Calculated properties

| Formula | Space group | Theory | Remark | Average volume per atom [Å^3/atom] | experiment |
|---|---|---|---|---|---|
| sursassite Mn2Al3Si3O11(OH)3 | - | LAK | - | 9.2 | volume = 9.33 Å³/atom (diffraction) |
| orthorhombic CsGdHgSe3 | Cmcm | DFT (PBE) | - | 33.3 | volume = 31.44 Å³/atom (153 K, diffraction) |
| orthorhombic ZrI3 | Pmmn | PET-OMat (a learned potential that was trained on PBE), at its own relaxed structure and not DFT's | in space group P6_3/mcm | 51.2 | ZrI3 (P63/mcm): volume = 37.78 Å³/atom (diffraction) |
| rock salt NaI | - | r²SCANh | - | 33.7 | volume = 33.90 Å³/atom (diffraction) |
| monoclinic Bi7O5F11 | C2 | BEEF-vdW | it relaxed far from the starting structure | 16.0 | volume = 14.85 Å³/atom (293 K, diffraction) |
| L12 CrPt3 | - | DFT (PBE) | - | 15.0 | volume = 14.52 Å³/atom (diffraction) |
| K3B6O10Cl | R3m | vdW-DF3-opt2 | - | 12.9 | volume = 12.91 Å³/atom (293 K, diffraction) |
| LiBH4 | Pnma | PET-OMat (a learned potential that was trained on PBE), at its own relaxed structure and not DFT's | - | 8.8 | - |
| rubidium-intercalated graphite (RbC8) | - | DFT (PBE) | - | 13.7 | - |
| Heusler Ni2MnIn | - | DFT (PBEsol) | - | 13.2 | volume = 14.01 Å³/atom (diffraction) |
| tetragonal CoGa3 | P42/mnm | MACE-MPA-0 (a learned potential that was trained on PBE), at its own relaxed structure and not DFT's | - | 15.7 | volume = 15.64 Å³/atom (diffraction) |
| spinel CuV2S4 | - | r²SCAN+D3 | - | 16.8 | - |
| hexagonal InGaO3 | - | DFT (r2SCAN) | - | 11.5 | volume = 11.42 Å³/atom (diffraction) |
| Sr2Bi2O5 | Pnma | DFT (r2SCAN) | - | 18.9 | - |
| Hf5Sn3 | P63/mcm | DFT (r2SCAN) | - | 21.8 | volume = 21.79 Å³/atom (diffraction) |
| B19 MoPt | - | DFT (PBEsol) | - | 14.9 | - |
| orthorhombic HgCl2 | Pnma | AM05 | it relaxed far from the starting structure | 51.4 | volume = 27.37 Å³/atom (diffraction) |
| tetragonal LiLuF4 | I41/a | rVV10 | - | 11.8 | - |
| tetragonal PtS | - | LAK | - | 19.4 | volume = 18.36 Å³/atom (diffraction) |
| hexagonal Sc5Ga3 | P63/mcm | r²SCANh | - | 21.1 | - |
| fluorite-type SrF2 | - | r²SCAN+D4 | - | 16.1 | volume = 16.26 Å³/atom (diffraction) |
| α-quartz-type GaAsO4 | - | LAK | - | 13.8 | volume = 13.63 Å³/atom (293 K, diffraction) |
| Nb3Au | Pm-3n | DFT (PBEsol) | - | 17.3 | volume = 17.56 Å³/atom (diffraction) |
| tetragonal Rb2Cu2TiS4 | P42/mcm | DFT (r2SCAN) | - | 23.1 | volume = 22.95 Å³/atom (153 K, diffraction) |